First-principles data

Within HSE06+D3(BJ), monoclinic SbS$_{2}$ (space group #12) ((001) plane strained biaxially by +0.5%) is found to have a calculated smallest direct gap of 1.120 eV, a ΔE vs. the undeformed cell of 0.356 meV per atom and an average in-plane stress (tensile positive) of 0.521 GPa.

Within HSE, monoclinic scandium hafnium oxide (Sc$_{2}$Hf$_{2}$O$_{7}$) (space group #12) (in the unit cell of In$_{2}$Hf$_{2}$O$_{7}$) is found to have a calculated smallest direct gap of 6.105 eV.

Within HSE, hexagonal strontium phosphide (SrP) (space group #189) is found to have a calculated smallest direct gap of 1.850 eV.

Within SCAN+rVV10, SrCaS2 (space group R-3m) (+1% biaxial strain in the (10-10) plane) is found to have a calculated smallest direct gap of 3.446 eV.

Within HSE, ScTaO4 (space group C2/c) (-1.2% biaxial strain in the (001) plane) is found to have a calculated smallest direct gap of 5.587 eV, a ΔE vs. the undeformed cell of 2.295 meV per atom and an average in-plane stress (tensile positive) of -2.924 GPa.

orthorhombic sodium copper arsenide (Na$_{2}$CuAs) (space group #63) (-1% uniaxial deformation along [001]) was studied in TASK, where its calculated smallest direct gap equals 1.550 eV.

Within r²SCAN0, tetragonal indium gallium nitride (InGaN$_{2}$) (space group #122) ((001) in-plane biaxial strain of +1%, no out-of-plane cell relaxation) is found to have a calculated smallest direct gap of 2.241 eV. In experiments on In0.5Ga0.5N (alloy, wurtzite, P63mc), the band gap is 1.75 eV (film, 295 K, optical absorption).

Within DD-RSH-CAM, monoclinic lanthanum lutetium yttrium oxide (LaLuY$_{2}$O$_{6}$) (space group #6) (+0.5% uniaxial deformation along [100]) is found to have a calculated smallest direct gap of 6.742 eV.

Within HSE, BaAlGaB2O7 (space group R3) is found to have a calculated smallest direct gap of 6.153 eV.

Within GW (G₀W₀@r²SCAN), trigonal zinc hafnium nitride (ZnHfN$_{2}$) (space group #156) (20 GPa) is found to have a calculated smallest direct gap of 4.110 eV.

Within DD-PBE0, orthorhombic Ga$_{2}$Al$_{2}$P$_{3}$Sb (space group #38) is found to have a calculated smallest direct gap of 0.759 eV.

tetragonal silver mercury tin sulfide (Ag$_{2}$HgSnS$_{4}$) (space group #121) (-1% uniaxial deformation along [001]) was studied in r²SCAN, where its calculated smallest direct gap equals 0.290 eV. Experimentally, unstrained Ag2HgSnS4 (wurtzite-stannite, Pmn21) has a band gap of 1.32 eV.

hexagonal Y$_{2}$TeSeH$_{2}$ (space group #187) was studied in HSE, where its calculated smallest direct gap equals 2.269 eV.

Within DD-r²SCANH, Cs2GaCl5 (space group I4mm) is found to have a calculated smallest direct gap of 7.182 eV.

monoclinic PtSBr$_{2}$ (space group #11) was studied in rVV10, where its calculated smallest direct gap equals 1.107 eV.

Within LDA+SOC, BSe (space group R-3m) is found to have a calculated smallest direct gap of 2.810 eV.

hexagonal potassium zirconium hydride (K$_{2}$ZrH$_{6}$) (space group #189) was studied in HSE, where its calculated smallest direct gap equals 4.990 eV, its orientationally averaged effective hole mass (harmonic average) equals 2.279 mₑ, its G$_{H}$ equals 24.13 GPa, its Hill-averaged Young's modulus equals 59.76 GPa, its elastic constant C$_{11}$ equals 68.19 GPa and its elastic constant C$_{12}$ equals 22.87 GPa.

Within HSE, tetragonal mercury zinc telluride (HgZnTe$_{2}$) (space group #115) ((001) in-plane biaxial strain of +3%, no out-of-plane cell relaxation) is found to have a calculated smallest direct gap of 0.710 eV.

tetragonal magnesium zinc oxide (MgZnO$_{2}$) (space group #123) (-0.5% uniaxial deformation along [110]) was studied in revTPSS, where its calculated smallest direct gap equals 2.918 eV. As measured, MgZnO2 (alloy, P63mc) has a band gap of 4.5 eV (film).

orthorhombic Ca$_{3}$SeC$_{3}$ (space group #65) (uniaxial [010] strain of +1.5%, laterally clamped) was studied in DSH, where its calculated smallest direct gap equals 1.526 eV.

Within LDA, cubic calcium palladium fluoride (CaPdF$_{6}$) (space group #225) is found to have a calculated smallest direct gap of 2.029 eV.

Within HSE, monoclinic Zn$_{2}$TeSe (space group #8) ((001) in-plane biaxial strain of +2.4%, no out-of-plane cell relaxation) is found to have a calculated smallest direct gap of 1.982 eV. In the lab, unstrained ZnSe0.5Te0.5 (alloy, F-43m) shows a band gap of 2.12 eV.

cubic titanium manganese rhodium germanide (TiMnRhGe) (space group #216) ((001) plane strained biaxially by -0.8%) was studied in HISS, where its calculated smallest direct gap equals 2.045 eV, its ΔE vs. the undeformed cell equals 2.361 meV per atom and its average in-plane stress (tensile positive) equals -3.695 GPa.

Within HSE, orthorhombic barium calcium sulfide (BaCa$_{2}$S$_{3}$) (space group #71) is found to have a calculated smallest direct gap of 3.001 eV.

tetragonal GeSi$_{2}$ (space group #141) ((001) plane strained biaxially by +0.8%) was studied in GLLB-SC, where its calculated smallest direct gap equals 0.682 eV.

Within HSE, tetragonal copper silver chloride (Cu$_{3}$AgCl$_{4}$) (space group #121) is found to have a calculated smallest direct gap of 2.186 eV.

Within DD-PBE0, hexagonal SiO$_{2}$ (space group #182) is found to have a calculated smallest direct gap of 10.50 eV. Measurements on SiO2 (P42/mnm) find an optical gap of 8.75 eV (single crystal, 290 K, optical absorption threshold).

MgZn4Se2Te3 (space group I-4m2) (-1.2% uniaxial strain along [001]) was studied in MGGAC, where its calculated smallest direct gap equals 2.509 eV.

Within LDA, AgCuCdSnSeS3 (space group P1) (+1.5% biaxial strain in the (010) plane) (remark: doubtful: the gap is so narrow that the bands may be crossed or inverted) is found to have a calculated smallest direct gap of 0.068 eV.

Within PBEsol+D3(BJ), stannite-type Cu$_{2}$HgGeS$_{4}$ (-1.5% uniaxial deformation along [110]) (remark: doubtful: the gap is so narrow that the bands may be crossed or inverted) is found to have a calculated smallest direct gap of 0.071 eV. In experiments on unstrained Cu2HgGeS4 (high-temperature orthorhombic, Pmn21), the band gap is 1.6 eV.

Within GW (G₀W₀@HSE06), rhombohedral magnesium scandium tin oxide (MgSc$_{2}$SnO$_{6}$) (space group #146) is found to have a calculated smallest direct gap of 6.444 eV.

tetragonal magnesium selenide (MgSe) (space group #129) was studied in HSE06+D3, where its calculated smallest direct gap equals 3.043 eV. Measurements on MgSe (zincblende, F-43m) find a band gap of 4.0 eV.